Computed values

We ran GFN1-xTB (tight binding) on Nb4S6SeTe [P3m1] and found that its volume per atom is 16 A^3/atom.

When Pd [Fm-3m] (-1% biaxial strain in the (001) plane) is calculated with MEAM (force field), the volume per atom is 15 A^3/atom. In the lab, unstrained Pd (Fm-3m) shows a volume of 14.75 Å³/atom (diffraction).

When Zn4SSe2Te [Pm] is calculated with PET-OMat-S+D3(BJ) (machine-learned potential), the volume per atom is 23 A^3/atom.

When 19H-silicon carbide [P3m1] (+3% (0001) biaxial strain) is calculated with Tersoff (force field), the volume per atom is 11 A^3/atom. Experimentally, unstrained SiC (P3m1) has a volume of 10.34 Å³/atom (diffraction).